Computed values

beta-ZrNCl; r2SCAN+D3(BJ); lattice constant a: 3.604 Å; unit-cell edge length c: 27.55 Å; vs observed: a = 3.604, c = 27.672 Å (diffraction)
ordered W0.5Mo0.5Ru3 (P-6m2), neutral Mo-on-Ru antisite defect (site 2 of 2), 24-atom cell; PBEsol; mean outward NN displacement Δr around the defect: 0.017 Å; largest host-atom relaxation distance: 0.090 Å
InCl, free-standing 2D crystal; HSE06; electron affinity: 2.17 eV
ordered Ba0.5Sr0.5FI (R-3m), Rb incorporated on the Ba sublattice, 1 in 4; LDA (remark: doubtful: the moment doesn't fit the electron count, so bands are partly filled on this k-mesh); total spin magnetic moment of the cell: 0.516 μ_B; highest spin moment of any atom: 0.072 μ_B
Sc4S3Se3, Cd substituting for Sc (next to 4 S and 2 Se) in a sheet, 1 in 8; PBE; computed maximum gap around the Fermi energy: 1.413 eV; computed HOMO-LUMO gap: 0.000 eV
1T-PtSe2 (P-3m1), free-standing 2D crystal, 2 layers; r2SCAN; electron affinity: 4.69 eV
ZnCdSi2Bi4 (I-4); PBEsol; E_form: 0.25 eV per atom
MgCdSn2O6 (Cm); PBE; E_form: -1.68 eV per atom
parascandolaite (KMgF3); r2SCAN+D3(BJ); average electronic part of the relative permittivity: 2.033; n_avg (long-wavelength limit, mean over directions): 1.426; extraordinary minus ordinary refractive index: 0.000; vs observed: electronic permittivity = 1.85 (single crystal, infrared reflectivity at room temperature), refractive index = 1.392 (at 589 nm)
K6Cl5Br (P2/m); PBE (remark: doubtful); harmonic mean of the directional hole effective masses: 2.505 m₀
A15 Nb3Sn (Pm-3n); AM05 (remark: doubtful); DOS within ~0.4 eV of E_F: 1.064 states/eV per atom
PtSSe, As incorporated on the S sublattice in a sheet, 25% As; r2SCAN (remark: doubtful); electron work function: 5.93 eV